Pd8In2Se (P4/mmm): theory against experiment

Lattice constant a. Calculations give 3.963 Å with LDA. Measurements give 4.005 Å (powder diffraction) and 4.007 Å (powder X-ray diffraction).

Lattice constant c. Calculations give 10.88 Å with LDA. Experiment gives 10.952 Å (powder diffraction) and 10.945 Å (powder X-ray diffraction).